Calculated properties

formula & symmetry & case & method & remark & calculated bandgap energy [eV] & experiment \\
\hline
KLaTe2 & R-3m, #166 & - & HSE06 & - & 2.2 & - \\
Ca4Ta6O19 & I23, #197 & - & r2SCAN & - & 3.3 & - \\
ZrNbGa & P63/mmc & - & r²SCAN+rVV10 & - & 0.0 & - \\
KAg2PS4 & I-42m & - & an optimally tuned hybrid with spin-orbit coupling & - & 2.9 & optical gap = 2.92 eV (at an unstated temperature, from a Tauc plot) \\
CsPrSe2 & R-3m & start: r²SCAN & GW (G₀W₀@r²SCAN) & 4f levels left out & 3.4 & - \\
Mg5Te4S & I-4m2, #119 & - & DD-r²SCANH with spin-orbit coupling & - & 3.6 & - \\
Nb2Pd3Se8 & Pbam, #55 & - & DD-RSH-CAM with spin-orbit coupling & - & 0.8 & - \\
Cu8Al7VO16 & R-3m, #166 & - & B3LYP & - & 3.2 & - \\
alpha-silver orthovanadate & - & - & DD-r²SCANH with spin-orbit coupling & - & 2.3 & - \\
Ca3MoO6 & R-3, #148 & - & DD-r²SCANH with spin-orbit coupling & - & 5.0 & - \\
marokite (CaMn2O4) & - & - & HSE06 & - & 3.8 & - \\
Hg2ZnS3 & Cc, #9 & - & r²SCAN+rVV10 & - & 0.5 & - \\